Computed values

ZrMnCoAl [F-43m] was studied in SevenNet-0 (machine-learned potential) (remark: without LO-TO splitting), where its highest zone-center phonon frequency equals 303 cm⁻¹.
Within DFT (PBE), InGaPAs [R3m] (+0.5% isotropic strain within the (0001) plane) (remark: without LO-TO splitting) is found to have a highest zone-center phonon frequency of 323 cm⁻¹.
Within EAM (force field), CuTaCo2 [P4/mmm] (remark: doubtful: it relaxed to a cell whose proportions differ from the given one's by over 8%; without LO-TO splitting) is found to have a highest zone-center phonon frequency of 248 cm⁻¹.
Within DFT-LDA, 3R-tungsten disulfide [R3m] (under +1.2% shear between [1-100] and [0001]) (remark: without LO-TO splitting) is found to have a highest zone-center phonon frequency of 437 cm⁻¹. Measurements on unstrained WS2 (P63/mmc) find a highest zone-centre phonon of 438.3 cm⁻¹ (powder, 300 K, infrared reflectance).